Computed values

HISS predicts that Co4CuAgAl4 (No. 6) (remark: doubtful: the cell isn't fully relaxed) has a density of states within about 0.4 eV of the Fermi level of 0.251 states/eV per atom, a spin polarisation near the Fermi level of -15.55 %, a largest spin moment on one atom of 1.977 μB and an energy of mixing from Co2AgAl2 and Co2CuAl2 in the R3m structure of 48.50 meV/atom. PBEsol gives In4Sb3Bi (No. 215) (+4.5% biaxial strain parallel to (001), zero out-of-plane strain) (remark: without LO-TO splitting) a highest zone-center phonon of 146 cm-1. PET-OMAD-S (machine-learned potential) predicts that Ti3Al (No. 59) has a shear modulus (Hill average) of 58.99 GPa, a Young's modulus (Hill average) of 150.4 GPa, an energy relative to the P63/mmc structure of 10.29 meV/atom, a Poisson's ratio (Hill average) of 0.275, a longitudinal speed of sound in a polycrystal of 6.591 km/s and a transverse speed of sound in a polycrystal of 3.672 km/s. When Ti3Al (P63/mmc) is measured, the shear modulus is 59 GPa and the Poisson's ratio is 0.31 (polycrystal, 298 K). When Ti3Al (α2, P63/mmc) is measured, the Young's modulus is 145 GPa. r2SCAN+D3(BJ) predicts that LuScS2Cl2 (No. 25) has a calculated band gap of 2.46 eV.